Simulation summary

* InGa3AlP5 in Imm2, no. 44: PET-OMat-S (machine-learned potential) (remark: without LO-TO splitting) maximum zone-center phonon frequency (no LO-TO splitting) 438 cm-1
* SrCaPtZn in F-43m: LDA N(E) within ~0.2 eV of EF 0.677 states/eV per atom, Fermi-surface average of vF 6.251 10⁵ m/s
* SrAgO2 in C2/m, no. 12, +1.2% uniaxial deformation along [001]: r2SCAN (remark: doubtful) static dielectric constant 17.3
* SnGeHfO6 in P312, no. 149: PBEsol (remark: without LO-TO splitting) maximum zone-center phonon frequency (no LO-TO splitting) 704 cm-1
* AlGaN2 in P3m1, no. 156, 3/3 superlattice: r2SCAN average lattice thermal conductivity at 300 K 134.9 W/(m·K), κph(300 K) perpendicular to the c axis 167.7 W/(m·K), c-axis lattice thermal conductivity at 300 K 69.40 W/(m·K), direction-averaged lattice contribution to the thermal conductivity at 300 K with every element isotopically pure 146.5 W/(m·K)
* V4InC2Sb in P-6m2, no. 187: HSE06 (remark: doubtful: it includes the strain energy of another functional's geometry) ΔHf -0.41 eV per atom
* Al6P3As2Sb in Pmm2: PBEsol (remark: doubtful) hole conductivity effective mass (directional harmonic mean) 0.373 m₀
* Cd2C3 in C2/m, no. 12: r2SCAN volume per atom 15.0 Å3/atom
* Sc4As3S in Cmmm, no. 65: PBEsol volume per atom 19.1 Å3/atom
* ZrAs in R3m: HSE06 N(E) within ~0.2 eV of EF 0.169 states/eV per atom, Fermi-surface average of vF 3.198 10⁵ m/s
* BaAuZn2Si in I4mm: PBEsol volume per atom 20.7 Å3/atom
* hexagonal cadmium(II) telluride, under biaxial strain of +2% in the (11-20) plane: GLLB-SC computed Eg 1.12 eV [experimental value: CdTe (P63mc): band gap 1.47 eV (film, UV-Vis absorption)]
* Cr3Cu2 in I4/mmm, no. 139, at 4 gigapascals: r²SCAN+rVV10 (remark: doubtful) total magnetic moment per atom 0.66 μ_B/atom
* Si5Ge3Sn2 in R3m, no. 160: PET-OMat-S (machine-learned potential) elastic tensor component C44 35.07 GPa, VRH Poisson's ratio 0.236, empirically predicted hardness HV 5.963 GPa, polycrystalline longitudinal sound velocity 5.293 km/s, transverse wave speed cT in a polycrystalline solid 3.112 km/s, Debye characteristic temperature from elastic data 354.8 K
* ScTaC2 in R-3m, no. 166: PET-OMat-S (machine-learned potential) volume per atom 11.8 Å3/atom
* CsNaPdH2 in I4mm, no. 107: PET-MAD-S 1.6 (machine-learned potential) (remark: without LO-TO splitting) maximum zone-center phonon frequency (no LO-TO splitting) 1728 cm-1
* CdZn3Se2STe in Cm: PBEsol+D3 (remark: doubtful: it includes the strain energy of another functional's geometry) ΔHf -0.55 eV per atom
* Ir2CuAl4 in R-3m, no. 166: r²SCAN+rVV10+SOC ΔHf -0.73 eV per atom
* 2H-niobium(IV) sulfide: LDA volume per atom 17.6 Å3/atom
* Cu2Al2SeS3 in C2, no. 5, +2% uniaxial deformation along [010]: B3PW91 computed lowest direct bandgap 3.123 eV, E_strain 1.439 meV per atom, σ (uniaxial, tension positive) 1.235 GPa
* SrLuPt2Ga2 in P-3m1, no. 164: MACE-MPA-0 (machine-learned potential) minimum optical phonon frequency ω_min at the Γ point (imaginary modes negative) 58.16 cm-1
* BaAlAs2O8 in P-3m1, no. 164, lattice parameters set to BaAlP2O8 values: HSE06 computed Eg 0.00 eV
* YScInN3 in P2/m, no. 10: PBEsol (remark: doubtful) electron effective mass m* 0.46 m₀
* Ga2PSb in R3m, no. 160, under biaxial strain of -1.2% in the (0001) plane: HSE06 computed lowest direct bandgap 0.319 eV, E_strain 3.382 meV per atom, average of the two in-plane principal stresses (tension taken as positive) -1.879 GPa